First-principles data

formula & space group & case & method & remark & formation enthalpy [eV per atom] & experiment \\
\hline
Ti$_6$Ge$_2$Pt & P$\bar{6}$2m & - & r2SCAN-L & - & -0.59 & - \\
Dy$_2$PrFe$_3$Ga & Cmcm & - & GGA-PBE & - & -0.12 & - \\
RbNa$_2$Au$_3$BiAs & R3m & - & SevenNet-0 (machine-learned potential) & doubtful: it relaxed to a cell whose proportions differ from the given one's by over 8% & -0.39 & - \\
Rb$_2$BaCd$_2$Se$_4$ & C2/m & - & vdW-DF-cx & doubtful: it includes the strain energy of another functional's geometry & -1.27 & - \\
WTiCrC$_3$ & P$\bar{6}$m2 & P-6m2 order with 0% unlike pairs & r²SCAN & - & -0.09 & - \\
LaCeCu$_2$Sn$_2$ & P$\bar{6}$m2 & - & r²SCAN & doubtful & -0.64 & - \\
Co$_5$Ni$_3$Ag$_2$ & Amm2 & - & r²SCAN & doubtful: it includes the strain energy of another functional's geometry & 0.27 & - \\
Ba4Bi2Se & I4/mmm & - & r²SCAN & - & -1.36 & - \\
GaAsAl$_4$N$_2$P$_4$ & Cm & - & GGA-PBEsol & - & -0.46 & - \\
Ti$_7$Ru & I4/mmm & - & r²SCAN & - & -0.12 & - \\
RuAg$_2$Cu$_3$ & P3m1 & - & r²SCAN & - & 0.24 & - \\
Pt2Ge & P63/mmc & - & GGA-PBEsol & - & -0.24 & - \\
Hf$_3$Pd$_2$Sn$_3$ & P$\bar{6}$2m & - & r2SCAN+SOC & - & -0.51 & - \\
C$_6$H$_8$Cl$_4$Hg$_2$N$_2$ & P$\bar{1}$ & - & r2SCAN+D3(BJ) & - & -0.32 & - \\
HfRuRhIn & P$\bar{4}$3m & - & LAK & doubtful: it includes the strain energy of another functional's geometry & -0.75 & - \\
LaCuInGa$_2$ & Imm2 & - & GGA-PBEsol & - & -0.52 & - \\
LiYI$_4$ & C2/m & - & PET-OMat-S+D3(BJ) (machine-learned potential) & - & -1.62 & - \\
CrVTiN$_3$ & P3m1 & - & GGA-PBEsol & not the ground state & -1.20 & - \\
CuNi$_2$In & I$\bar{4}$m2 & - & RPA@r2SCAN & - & -0.07 & - \\
SrHSeBr & P6$_3$mc & - & revTPSS & - & -1.31 & - \\
ScGaSi$_2$ & P$\bar{3}$m1 & - & SevenNet-l3i5 (machine-learned potential) & - & -0.33 & - \\
Hf$_2$FeSi & Cmcm & - & HSE & doubtful: it includes the strain energy of another functional's geometry & -0.42 & - \\
Ir3Ga & Fm-3m & - & RPA@PBEsol & doubtful: it includes the strain energy of another functional's geometry & 0.19 & - \\
Li$_3$SbTe$_4$ & Cmmm & - & r2SCAN-L & doubtful: it includes the strain energy of another functional's geometry & -0.53 & - \\
platinum dialuminide & I4/mmm & - & r²SCAN & - & -0.76 & PtAl2 (Fm-3m): formation enthalpy = -252 kJ/mol, or -0.8706 eV/atom (quoted from the de Boer and Pretorius compilations) \\
In$_2$MnSn$_2$S$_6$ & C2/m & - & r²SCAN & doubtful: it includes the strain energy of another functional's geometry & -0.63 & - \\
Ca3Mg6Sb2NAs3 & P31m & - & r²SCAN & - & -0.97 & - \\
calcium tetraborate & Cmcm & - & GGA-PBEsol & - & -2.69 & CaB4O7 (P21/c): formation enthalpy = -798.8 kcal/mol (single crystal, 298 K) \\
HfPdCoGa & F$\bar{4}$3m & - & MACE-MPA-0 (machine-learned potential) & - & -0.55 & - \\
Hf$_3$Zr$_2$WN$_6$ & P3m1 & - & r²SCAN & - & -1.52 & - \\
Pb4Te3Se & Pm-3m & - & MACE-MPA-0 (machine-learned potential) & - & -0.44 & - \\
Ta4C3P & R-3m & - & TM & - & -0.67 & - \\